Calculated properties

Crystal, Symmetry, Theory, Result, experiment
copper indium ditelluride, Pmc2_1, DFT-HSE06, calculated minimum vertical gap between the valence and conduction bands 0.91 eV; calculated fundamental gap including spin–orbit effects 0.66 eV, "CuInTe2 (I-42d): band gap 0.96 eV (approximate), band gap 0.95 eV"
CuYO2, I4_1/amd, r²SCAN+U, calculated minimum vertical gap between the valence and conduction bands 2.45 eV, -
KNaIn2F6, Pc, DFT-HSE06, calculated minimum vertical gap between the valence and conduction bands 4.68 eV; calculated fundamental gap including spin–orbit effects 4.56 eV, -
Rb2GeS3, C2/m, DFT-HSE06, calculated minimum vertical gap between the valence and conduction bands 3.48 eV; calculated fundamental gap including spin–orbit effects 3.39 eV, -
cubic double perovskite barium magnesium tungstate, -, DFT-HSE06, calculated minimum vertical gap between the valence and conduction bands 4.47 eV; ρ_calc 7.23 g/cm³; signed distance to the hull of all other phases (positive above) -44 meV per atom, -
InMg2CuSe4, Cm, DFT-HSE06, calculated minimum vertical gap between the valence and conduction bands 1.03 eV, -
α-dicesium molybdate, Pnma, DFT-HSE06, calculated minimum vertical gap between the valence and conduction bands 6.19 eV; calculated fundamental gap including spin–orbit effects 6.17 eV, -
Bi6MoO9Cl6, P21/m, DFT-HSE06, calculated minimum vertical gap between the valence and conduction bands 1.81 eV; calculated fundamental gap including spin–orbit effects 1.38 eV, -